{"compound": "In4TiGe3O14", "space_group": "P21/m", "method": "DFT (r2SCAN)", "V/N [Å3/atom]": 10.7}
{"compound": "yttrium orthoniobate (YNbO4)", "space_group": "No. 141", "method": "DFT (r2SCAN)", "V/N [Å3/atom]": 14.6, "expt.": "YNbO4 (C2/c): volume 12.22 Å³/atom (diffraction)"}
{"compound": "Ru2Os2Ir3", "space_group": "P-3m1", "method": "DFT (r2SCAN)", "V/N [Å3/atom]": 13.9}
{"compound": "zinc(II) hydroxide (Zn(OH)2)", "space_group": "No. 19", "method": "r2SCAN+rVV10", "V/N [Å3/atom]": 10.3, "expt.": "volume 10.65 Å³/atom (50 K, diffraction)"}